Calculated properties

crystal; space group; system; measured; theory; remark; volume [Å3/atom]
antiperovskite La3InN; Pm-3m, cubic; -; volume = 26.96 Å³/atom (diffraction); r2SCAN meta-GGA; -; 27
ScInW2N6; Pm, monoclinic; -2% biaxial strain in the (100) plane; -; DFT (PBEsol); -; 14
Sr6Si2N; Fm-3m; -; -; r2SCAN meta-GGA; -; 30
ThCdNAs; R-3m, rhombohedral; +1.5% uniaxial strain along [11-20]; -; HSE06 hybrid DFT; -; 21
Cd2Zn3Te5; I-4m2, tetragonal; -; -; r²SCAN+SOC; -; 31
HfPbO4; Pmmm, orthorhombic; -; -; DFT (PBEsol); -; 13
GeP2; Pa-3, cubic; -; -; optB88-vdW; -; 19
MoS3; Imma; +2% biaxial strain in the (001) plane; -; DFT (PBEsol); -; 19
Mg2SnGeO6; R3, rhombohedral; -; -; PET-OMAD-S (machine-learned potential); -; 11
CO; Pnma, orthorhombic; -; -; HSE06+D3; doubtful: two programs disagree under rVV10; 22
Rh2PdAl; I4/mmm, tetragonal; -; -; r2SCAN meta-GGA; -; 14
Lu2AsTe; R-3m, rhombohedral; -; -; r²SCAN+SOC; -; 25
Ru4Zr3Ge; Im-3m, cubic; -; -; HSEsol; -; 16
GeCu2O4; C2/c, monoclinic; +1.2% uniaxial strain along [100]; -; r2SCAN meta-GGA; -; 11
CdZnS2; Pmn21, orthorhombic; -; -; r2SCAN meta-GGA; -; 22
V2CuC; R-3m, rhombohedral; -; -; r²SCAN+SOC; -; 11